Computed values

Q: What does DFT-PBEsol give for Ga<sub>3</sub>PAs<sub>2</sub> (No. 9)?
A: The atomic volume is 22 A^3/atom.

Q: What does MEAM (force field) give for alpha-Ca (uniaxially strained by -3% along [001])?
A: The atomic volume is 43 A^3/atom.
In the lab, unstrained Ca (Fm-3m) shows a volume of 43.93 Å³/atom (298 K, diffraction).

Q: What does DFT-PBEsol give for FeMgF<sub>4</sub> (No. 65) (uniaxially strained by -2.25% along [001])?
A: The atomic volume is 11 A^3/atom.

Q: What does PET-OMat-S (machine-learned potential) give for AgHf<sub>2</sub> (No. 65)?
A: The atomic volume is 20 A^3/atom.